DFT results

According to r2SCAN, EuCd2PSb (P3m1) has a largest on-site spin moment of 6.532 Bohr magnetons.
As measured, unstrained NiS (R3m) has a highest zone-centre phonon of 370 cm⁻¹ (Raman). At the CHGNet 0.3.0 (machine-learned potential) level, hexagonal NiS (strained +1.2% in shear between [11-20] and [1-100]) (remark: without LO-TO splitting) shows a top zone-centre optical mode of 145 cm^-1.
According to PBE, PtNi3SiGe3 (Pm) (+1.6% biaxial strain in the (001) plane) has a D(E) averaged from about 0.2 eV below to about 0.2 eV above EF of 0.294 states/eV per atom, an energy relative to the unstrained structure of 4.893 meV/atom and an average of the two in-plane principal stresses (tension taken as positive) of 3.278 GPa.
According to MS2, Mn2SbPb (P-6m2) (-1% biaxial strain parallel to (0001)) has a D(E) averaged from about 0.2 eV below to about 0.2 eV above EF of 0.424 states/eV per atom, a ⟨vF⟩ of 6.070 10⁵ m/s, a spin polarisation of the electronic states near the Fermi level of 1.29 % and a largest on-site spin moment of 3.508 Bohr magnetons.
According to PBEsol, ordered Hf0.5Zr0.5O2 (Pmmn) (under 4.5 GPa) has an electron band mass of 0.86 mₑ.
In the lab, unstrained SiO2 (P3221) shows a highest zone-centre phonon of 1157 cm⁻¹ (1.5 K, infrared reflectivity fit). At the PBE+D4 level, α-quartz SiO2 (P3_221) (+2% biaxial strain parallel to (0001)) (remark: without LO-TO splitting) shows a top zone-centre optical mode of 1104 cm^-1.
According to PBE+D3(BJ), SnGe2SiO8 (C2/m) (-0.5% uniaxial strain along [001]) has a directionally averaged hole effective mass (harmonic mean) of 1.454 mₑ.
According to PET-OMat-S (machine-learned potential), Nb2W3C2N3 (Pm) has a bulk modulus K of 354 GPa.
At the PBE level, Hf2Ti3MoN6 (Cm) shows a D(E) averaged from about 0.4 eV below to about 0.4 eV above EF of 0.406 states/eV per atom.
At the MACE-MPA-0 (machine-learned potential) level, TaSbSe5 (I4mm) shows a frequency of the lowest Γ-point optical mode (negative values denote imaginary frequencies) of -40.82 cm^-1.
According to MS2, ordered Hf0.5Ti0.5N (C2) has a D(E) averaged from about 0.4 eV below to about 0.4 eV above EF of 0.375 states/eV per atom.
According to PBEsol, ordered Ga0.5Al1.5O3 (R-3) (remark: without LO-TO splitting) has a top zone-centre optical mode of 705 cm^-1.